{"compound": "LaCu3Al4O12", "space_group": "Im-3", "method": "HSE06", "computed minimum direct band gap [eV]": 2.82}
{"compound": "Mn3Sc2O6", "space_group": "C2/m", "method": "HSE06", "computed minimum direct band gap [eV]": 3.55, "volumetric mass density [g/cm^3]": 4.49}
{"compound": "BiInSe3", "space_group": "R3m", "method": "HSE06", "computed minimum direct band gap [eV]": 1.27}
{"compound": "TaSbO4F2", "space_group": "P32", "method": "HSE06", "computed minimum direct band gap [eV]": 5.17}
{"compound": "GaCr2RhO6", "space_group": "C2/c", "method": "HSE06", "computed minimum direct band gap [eV]": 3.68, "volumetric mass density [g/cm^3]": 6.29, "formation energy ΔE_cp relative to the most competing phases [meV per atom]": 27}
{"compound": "Bi2GeTe4", "space_group": "R-3m", "method": "HSE06", "computed minimum direct band gap [eV]": 1.03, "computed band gap with SOC [eV]": 0.00, "experiment": "band gap = 0.2 eV"}
{"compound": "Rb3La2AuS4", "space_group": "R-3m", "method": "HSE06", "computed minimum direct band gap [eV]": 2.88, "computed band gap with SOC [eV]": 2.73}
{"compound": "SrNdON", "space_group": "P4/nmm", "method": "r2SCAN", "remark": "4f levels left out", "computed minimum direct band gap [eV]": 0.61}
{"compound": "Ba12SrO6(O2)7", "space_group": "I4/mmm", "method": "HSE06", "computed minimum direct band gap [eV]": 3.20, "computed band gap with SOC [eV]": 2.77}
{"compound": "Be3SiPS2Br3", "space_group": "I212121", "method": "HSE06", "computed minimum direct band gap [eV]": 3.99, "computed band gap with SOC [eV]": 3.86}
{"compound": "MgSiAs2", "space_group": "Pna21", "method": "LAK", "computed minimum direct band gap [eV]": 2.19, "experiment": "MgSiAs2 (I-42d): optical gap = 1.83 eV (at an unstated temperature)"}
{"compound": "Cr2B9P13", "space_group": "R3m", "method": "HSE06", "computed minimum direct band gap [eV]": 0.74, "volumetric mass density [g/cm^3]": 3.43}
{"compound": "tantalum oxytribromide", "space_group": "P42/mnm", "method": "HSE06", "computed minimum direct band gap [eV]": 3.32}
{"compound": "alpha-gallium germanium telluride", "method": "HSE06", "computed minimum direct band gap [eV]": 0.91}
{"compound": "Zn3SeS2", "space_group": "Cc", "method": "HSE06", "computed minimum direct band gap [eV]": 2.90, "computed band gap with SOC [eV]": 2.83, "volumetric mass density [g/cm^3]": 4.48, "formation energy ΔE_cp relative to the most competing phases [meV per atom]": 6}
{"compound": "RaHfN2", "space_group": "P4/nmm", "method": "HSE06", "computed minimum direct band gap [eV]": 2.26, "computed band gap with SOC [eV]": 1.91}